Crystal, Space group, System, Method, Remark, Result, measured
InGaTe₂, "I222, orthorhombic", pressure: 1 GPa, PET-OMat-S (machine-learned potential), -, volume 30 Å³/atom, -
CHBr₃, "P6₃, hexagonal", pressure: 3 GPa, optPBE-vdW, -, volume 21 Å³/atom, -
In7P2As3Sb2, R3m, "+1.5% uniaxial strain along [0001], other dimensions held", PBEsol, -, calculated band gap 0.0 eV, -
RbNaLiNiO₂, "I4̄m2, tetragonal", same cell size and shape as KNaLiNiO₂, HSE06, "doubtful: the run may have ended in a false, metastable or unconverged electronic or spin state", calculated band gap 0.0 eV, -
Zr₅TaGe₄, "P4/m, tetragonal", +2% biaxial strain parallel to (001), r2SCAN, -, lattice constant a 7.225 Å; lattice constant c 3.701 Å; density 7.972 g/cm³; mean distance to the nearest neighbour 2.730 Å; shortest distance from Zr to its first shell of neighbours 2.745 Å; longest distance from Zr to its first shell of neighbours 2.905 Å, -
Ga3Al2P4As, R3m, -, PBEsol, -, hole mass (harmonic mean over directions) 0.234 m_e, -
Co₂Ru₂NiAg, "Amm2, orthorhombic", -, PBEsol, -, density of states within about 0.2 eV of the Fermi level 1.304 states/eV per atom; spin polarisation near the Fermi level -21.77 %; largest spin moment on one atom 1.350 μB, -
Nb7C2N5, Immm, Immm order with 48% unlike pairs, MACE-MPA-0 (machine-learned potential), without LO-TO splitting, top optical phonon 612 cm-1, -
SrCd6As2, P4/mmm, at 3 GPa, LDA, doubtful, density of states within about 0.2 eV of the Fermi level 0.360 states/eV per atom, -
α-CF₄, "C2/c, monoclinic", -, DD-PBE0, -, calculated smallest direct gap 17.31 eV, -
V₂MoGe₂, "P4/mbm, tetragonal", -, HSE06, -, energy of formation -0.2 eV/atom, -
CsCuF₆, "R3̄, rhombohedral", +1.5% biaxial strain parallel to (101̄0), HSE06, -, volume 18 Å³/atom, -
Pb₃SnSeTe₂S, "Pmm2, orthorhombic", +1.6% biaxial strain parallel to (001), HSE06, -, "calculated smallest direct gap 0.492 eV; energy relative to the unstrained cell 4.449 meV/atom; mean in-plane stress, positive in tension 1.388 GPa", -
Ti₄CoSe₈, "C2/m, monoclinic", -, HSE06, -, calculated band gap 0.0 eV, -
NbRu2Ag, P4/mmm, -, SCAN+rVV10, -, energy of formation 0.1 eV/atom, -
LiB₃S₅, "P1, triclinic", -, PBEsol, -, volume 18 Å³/atom, -
NbW₃S₃Se₅, "P3m1, trigonal", +2% biaxial strain parallel to (0001), r2SCAN+D3(BJ), -, "density of states within about 0.4 eV of the Fermi level 0.234 states/eV per atom; energy relative to the unstrained cell 11.86 meV/atom; mean in-plane stress, positive in tension 4.759 GPa", -
LiPd₂In, "Fm3̄m, cubic", -, HSE06, -, calculated band gap 0.0 eV, -
RuCo4Ni, Amm2, -, PBEsol, -, net moment 1.0 μB/atom, -
Ir₆GaAl₅, "Cmmm, orthorhombic", -, PBEsol, -, density of states within about 0.4 eV of the Fermi level 0.369 states/eV per atom; shear modulus (Hill average) 101.4 GPa; Young's modulus (Hill average) 267.7 GPa; Poisson's ratio (Hill average) 0.320; longitudinal speed of sound in a polycrystal 5.228 km/s; transverse speed of sound in a polycrystal 2.692 km/s, -
rhombohedral LaAlO3, R-3c, -, PBEsol, -, energy of formation -3.5 eV/atom, formation enthalpy -3588 kJ/mol for La2Al2O6 (298 K)
Hf₆Ga₂C, "P4/mmm, tetragonal", -, vdW-DF-cx, -, density of states within about 0.2 eV of the Fermi level 0.754 states/eV per atom, -
ScNbO₄, "Cmmm, orthorhombic", -1.6% uniaxial deformation along [100], DSH, -, calculated band gap 4.4 eV, "ScNbO4 (P2/c): optical gap 4.8 eV (from a fit with excitons, not a Tauc plot, at room temperature, by diffuse reflectance, on a powder)"
C₂₀H₁₃Br₂As, "P1̄, triclinic", -, r2SCAN+D3(BJ), -, energy of formation 0.0 eV/atom, -